First-principles data

Q: What does DFT-r2SCAN give for Ti3Pd2PtGe2Si (space group Amm2) (+3% uniaxial strain along [001], other dimensions held)?
A: The mean distance to the nearest neighbour is 2.569 Å, the shortest distance from Pd to its first shell of neighbours is 2.501 Å and the longest distance from Pd to its first shell of neighbours is 2.533 Å.

Task: estimate the SevenNet-l3i5 (machine-learned potential) result for Ru3Sn4 (space group R-3m, no. 166).
Answer: energy of formation -0.09 eV/atom

As measured, VPd3 (I4/mmm) has a volume of 14.34 Å³/atom (diffraction).
Task: estimate the DFT-PBEsol result for VPd3 (space group P6_3/mmc, no. 194).
Answer: volume 14.1 Å³/atom

Task: estimate the DFT-PBEsol result for CaCu2O3 (space group Cmmm, no. 65).
Answer: volume 11.8 Å³/atom

Q: What does DFT-r2SCAN give for Mg2Sc2Pt3 (space group R-3m) (+1.5% biaxial strain in the (0001) plane)?
A: The strain normal to the (0001) plane is -1.351 %.

Task: estimate the MACE-MPA-0 (machine-learned potential) result for GeMn2F6 (space group P-31m, no. 162).
Answer: lowest optical phonon at the zone centre (negative if imaginary) -130.5 cm⁻¹

Q: What does DFT-PBEsol give for FrCsAu6Se4 (space group C2/m, no. 12) ((010)-plane biaxial strain: +1.6%)?
A: The hole mass (harmonic mean over directions) is 0.421 m_e, the energy relative to the unstrained cell is 0.870 meV/atom and the mean in-plane stress, positive in tension is 0.299 GPa.

Q: What does vdW-DF3-opt2 give for SbCl5 (space group P2_1/c, no. 14) (at 3 GPa)?
A: The theoretical band gap is 1.59 eV.

Q: What does DFT-PBEsol give for PdSn3P4 (space group I-42m)?
A: The density of states within about 0.2 eV of the Fermi level is 0.097 states/eV per atom.

Q: What does SOGGA11 give for CsHg2P (space group I4_1/amd, no. 141)?
A: The density of states within about 0.2 eV of the Fermi level is 0.383 states/eV per atom.

Task: estimate the DFT-HSE06 result for ZrIrNiSn (space group R3m) (+1.2% uniaxial strain along [11-20]).
Answer: density of states within about 0.2 eV of the Fermi level 0.548 states/eV per atom and mean Fermi velocity 4.386 10⁵ m/s

Q: What does PET-MAD-S 1.6 (machine-learned potential) give for AgLi2AsTe4 (space group I-42m, no. 121)?
A: The lowest optical phonon at the zone centre (negative if imaginary) is 27.90 cm⁻¹.

Task: estimate the DFT-PBEsol result for Pb2CdSnTe4 (space group R3m, no. 160) (-0.5% axial strain in the [0001] direction).
Answer: energy relative to the unstrained cell 0.102 meV/atom and uniaxial stress, positive in tension -0.191 GPa

Q: What does DFT-r2SCAN give for Mg2CdZnS4 (space group P3m1, no. 156) (P3m1 ordering, 20% unlike pairs)?
A: The volume is 22.5 Å³/atom.

Q: What does DFT-HSE06 give for CaCu2Ga (space group R-3m)?
A: The volume is 19.5 Å³/atom.

Q: What does DFT-HSE06 give for PuNTe (space group P4/nmm, no. 129)?
A: The theoretical band gap is 0.00 eV.